DFT-PBEsol run on TiCo2Mn (space group Fm-3m) finished: average v_F = 2.892 10⁵ m/s, highest spin magnetic moment among all atomic sites = 2.833 μ_B
DFT-PBEsol run on ordered Ni2Ge0.5Si0.5 (space group P-6m2, no. 187), under 5 GPa finished: density of electronic states g(E) within roughly 0.2 eV on either side of the Fermi level = 0.562 states/eV per atom
DFT-r2SCAN run on AlB2-type YB2 finished: volume = 12.1 Å3/atom [observed: volume 11.98 Å³/atom (diffraction)]
DFT-PBEsol run on ordered Ge2.5Si0.5N4 (space group I-4, no. 82) finished: min. optical phonon freq. at Γ (imag. as negative) = 152.9 cm-1, relative permittivity ε_r (electronic contribution, averaged over directions) = 5.597, zero-frequency electronic refractive index (directional average) = 2.366, birefringence Δn (n_e − n_o) = -0.003
DFT-PBE run on CuZn2O3 (space group P3m1, no. 156) finished: volume = 12.2 Å3/atom
SevenNet-0 (machine-learned potential) run on Cd2ZnTe3 (space group Cmc21, no. 36), -1% biaxial strain parallel to (010) finished: strain energy E_s = 1.035 meV atom⁻¹, average in-plane stress (σ_xx + σ_yy)/2 (tensile > 0) = -0.477 GPa
DFT-PBEsol run on Mg2CdZnO4 (space group P4/mmm, no. 123), +3% biaxial strain parallel to (001) finished: strain energy E_s = 13.12 meV atom⁻¹, average in-plane stress (σ_xx + σ_yy)/2 (tensile > 0) = 6.402 GPa
DFT (LDA) run on GeSc4Te7 (space group P-3m1) finished: hole effective mass m_h* harmonically averaged over directions = 0.389 m0